DFT results

formula & space group & system & functional & remark & result & experiment \\
\hline
orthorhombic C3S2 & Cmce, orthorhombic & - & rev-vdW-DF2 & - & atomic volume 21 Å³/atom & - \\
cubic YTiCl6 & Fm-3m, cubic & - & SevenNet-l3i5 (machine-learned potential) & - & ΔEf -1.9 eV per atom & - \\
monoclinic ZrSnPt2Se8 & C2/m, monoclinic & - & LDA & doubtful: it includes the strain energy of another functional's geometry & ΔEf -0.6 eV per atom & - \\
hexagonal La3PtGa5 & P-62m, hexagonal & - & r²SCAN & - & electronic DOS in a window of about ±0.2 eV centered on the Fermi energy 0.397 states/eV per atom & - \\
rhombohedral CdSn4Se5 & R-3m, rhombohedral & - & r²SCAN & - & ΔEf -0.4 eV per atom & - \\
orthorhombic Sr2SiS4 & Ama2, orthorhombic & - & r²SCAN & - & reciprocal of the direction-averaged inverse hole effective mass 1.486 m0 & - \\
triclinic Si6CSn4Ge & P1, triclinic & ε_biax = -1% in the (010) plane & HSE & - & theoretical direct band gap 0.341 eV & - \\
monoclinic CH7P7O4 & Pc, monoclinic & ε_biax = +1% in the (100) plane & r2SCAN+D3(BJ)-ATM & - & reciprocal of the direction-averaged inverse hole effective mass 1.554 m0 & - \\
trigonal InCdTiCl6 & P312, trigonal & - & SevenNet-l3i5 (machine-learned potential) & - & atomic volume 30 Å³/atom & - \\
rhombohedral LiLa2FeO6 & R-3, rhombohedral & ε_biax = -1% in the (11-20) plane & GGA-PBEsol & not the ground state & total magnetic moment per atom 0.3 Bohr magnetons per atom & - \\
trigonal GaB5P6 & P3m1, trigonal & ε_biax = -3% in the (10-10) plane & r²SCAN & - & electronic DOS in a window of about ±0.4 eV centered on the Fermi energy 0.066 states/eV per atom; total energy per atom referenced to zero strain 29.72 meV per atom; average in-plane stress (σxx + σyy)/2 (tensile > 0) -13.07 GPa & - \\
rhombohedral Ti2Mg5 & R-3m, rhombohedral & - & EAM (force field) & without LO-TO splitting & highest optical phonon frequency at Γ 280 cm^-1 & - \\
T-GdTaO4 & - & - & r²SCAN & - & atomic volume 13 Å³/atom & GdTaO4 (P2/c): volume 12.61 Å³/atom (diffraction) \\
trigonal ordered SnZn0.5Cd0.5Te2 & P3m1, trigonal & ε_biax = -1% in the (0001) plane & sX-LDA & - & theoretical direct band gap 0.384 eV & - \\
cubic CsAsCl6 & F-43m, cubic & fixed CsVCl6 cell & SCAN & - & theoretical direct band gap 1.143 eV & - \\
LiCdI3 & C2/m & - & vdW-DF3-opt1 & - & reciprocal of the direction-averaged inverse hole effective mass 0.775 m0 & - \\